## rhombohedral platinum cobaltate (CoPtO2) [#166]
DFT-PBEsol results
volume per atom: 10.8 Å³/atom

## cubic ScCd3 [#225], at 3 GPa
SevenNet-l3i5 (machine-learned potential) results
volume per atom: 20.4 Å³/atom
experimental value: ScCd3 (P63/mmc) at ambient pressure: volume = 21.05 Å³/atom (diffraction)

## orthorhombic Cu2HOI [#62], at 4 GPa
DFT-PBEsol results
volume per atom: 15.2 Å³/atom

## trigonal HfSnSSe3 [#156], -3% biaxial strain in the (0001) plane
PBE+D3(BJ) results
volume per atom: 23.3 Å³/atom

## cubic strontium titanium oxide [#221], at 6 GPa
DFT-PBEsol results
volume per atom: 11.5 Å³/atom
experimental value: SrTiO3 (Pm-3m) at ambient pressure: volume = 11.85 Å³/atom (diffraction)

## monoclinic HfPtSe4 [#12], +1% biaxial strain in the (100) plane
vdW-DF-C09 results
volume per atom: 22.8 Å³/atom

## orthorhombic NbSi [#65]
WC results
volume per atom: 15.6 Å³/atom

## monoclinic CrVTe4 [#10]
vdW-DF-cx results
volume per atom: 25.6 Å³/atom

## tetragonal La2Sb [#139], +2% biaxial strain in the (001) plane
DFT-PBE results
volume per atom: 33.8 Å³/atom
experimental value: unstrained La2Sb (I4/mmm): volume = 32.32 Å³/atom (diffraction)

## monoclinic InGa5P6 [#8], +3% biaxial strain in the (001) plane
DFT-PBE results
volume per atom: 22.5 Å³/atom

## TiMoN2 [P-6m2]
DFT-PBE results
volume per atom: 9.8 Å³/atom

## monoclinic InGaAl2N4 [#6]
DFT-PBEsol results
volume per atom: 11.8 Å³/atom